DFT results

| Compound | Space group | System | Functional | Remark | Result | experiment |
|---|---|---|---|---|---|---|
| VSnS3Se | P3m1 | - | PBEsol+DMFT | - | largest lasting magnetic moment of any d shell in the paramagnetic regime 0.736 μB; maximum short-time (τ = 0) d-shell moment 1.915 μB; ratio of the quasiparticle effective mass to the band mass 1.635 | - |
| V4O5 | I4/m | - | PET-OMat-S (machine-learned potential) | without LO-TO splitting | highest optical phonon frequency at Γ 449 1/cm | - |
| ZnGeN2 (zinc germanium nitride) | R3m, no. 160 | - | PBEsol | - | lattice parameter a 3.183 Å; unit cell dimension c 15.76 Å; ρ_calc 5.982 g/cm3; average nearest-neighbor distance 1.873 Å | - |
| InBAs2 | Cm, no. 8 | - | PBEsol+D3 | - | calculated band gap E_g 0.00 eV | - |
| ScFe4Ga | F-43m | spins parallel | PBEsol | - | V/N 12.6 Å^3/atom | - |
| TiNbMo2N4 | P-3m1 | - | r2SCAN | doubtful: the average over energy may be far from the value at the Fermi level itself, and can even change the other way | near-Fermi-level density of states (DOS, window half-width ≈ 0.4 eV) 0.527 states/eV per atom | - |
| HfNbSnS6 | Cm, no. 8 | - | LDA | - | near-Fermi-level density of states (DOS, window half-width ≈ 0.2 eV) 0.299 states/eV per atom | - |
| Ru2Co4Ag | R3m, no. 160 | - | optPBE-vdW | - | magnetization M 0.82 μB/atom | - |
| Zr8Fe3Pt | C222, no. 21 | - | MACE-MPA-0 (machine-learned potential) | - | bulk modulus 117 GPa | - |
| C6H10INO2 | P-1, no. 2 | under an applied pressure of 2 GPa | rVV10 | - | calculated band gap E_g 3.42 eV | - |
| ScU3Cu8Si8 | I4mm, no. 107 | (001) plane strained biaxially by +1.5% | HSE06 | - | calculated band gap E_g 0.00 eV | - |
| Ti2Mo5 | R-3m, no. 166 | - | PBEsol | - | V/N 15.3 Å^3/atom | - |
| Co3CuTi2 | P3m1, no. 156 | under an applied pressure of 4.5 GPa | PBEsol | - | near-Fermi-level density of states (DOS, window half-width ≈ 0.2 eV) 1.177 states/eV per atom; spin polarisation of the electronic states near the Fermi level -32.39 % | - |
| Au3PO4 | I-42m | - | AM05 | - | near-Fermi-level density of states (DOS, window half-width ≈ 0.2 eV) 0.283 states/eV per atom | - |
| Ti5Te4 | I4/m, no. 87 | under an applied pressure of 0.5 GPa | PBEsol | - | V/N 20.4 Å^3/atom | Ti5Te4 (I4/m) at ambient pressure: volume = 21.65 Å³/atom (diffraction) |
| FeCoIn | I4mm | - | PBEsol | - | Hill-averaged Poisson ratio 0.318; longitudinal sound velocity v_l (polycrystalline) 4.923 km/s; isotropic aggregate V_S 2.546 km/s; Debye temperature from elastic wave velocities 353.8 K | - |
| CoPt2Cu3 | Pmmm | +1.5% biaxial strain in the (001) plane, other dimensions held | LDA | - | near-Fermi-level density of states (DOS, window half-width ≈ 0.2 eV) 0.746 states/eV per atom; spin polarisation of the electronic states near the Fermi level -46.14 %; largest on-site spin moment 1.809 μB; orbital contribution to the magnetic moment of the most magnetic element 0.017 μB; strain energy E_s 8.617 meV atom⁻¹; average in-plane stress (tensile positive) 7.199 GPa | - |
| ordered CdTe0.75Se0.25 | P-43m, no. 215 | (001) plane strained biaxially by +1.6% | PET-MAD-S 1.6 (machine-learned potential) | - | V/N 33.9 Å^3/atom | - |
| KTlCdSnS4 | I222 | - | PBEsol | doubtful | electron effective mass m* 0.60 m₀ | - |
| HfTaRu2O8 | C2/m, no. 12 | - | PBEsol | doubtful | V/N 11.3 Å^3/atom | - |
| CsMnVCl6 | P312, no. 149 | - | MACE-MPA-0 (machine-learned potential) | - | V/N 32.5 Å^3/atom | - |
| NiCu4Al2 | R-3m, no. 166 | uniaxial strain ε = +1.6% along [11-20] | PBEsol | - | near-Fermi-level density of states (DOS, window half-width ≈ 0.2 eV) 0.373 states/eV per atom; strain energy E_s 0.911 meV atom⁻¹; uniaxial stress (+ tensile, − compressive) 1.678 GPa | - |
| Ni7Sn | Fm-3m, no. 225 | under an applied pressure of 4.5 GPa | PBEsol | - | near-Fermi-level density of states (DOS, window half-width ≈ 0.2 eV) 1.401 states/eV per atom; spin polarisation of the electronic states near the Fermi level -57.65 %; largest on-site spin moment 0.520 μB | - |
| YAgSe2 | P-42_1m, no. 113 | - | r2SCAN | without LO-TO splitting | highest optical phonon frequency at Γ 197 1/cm | - |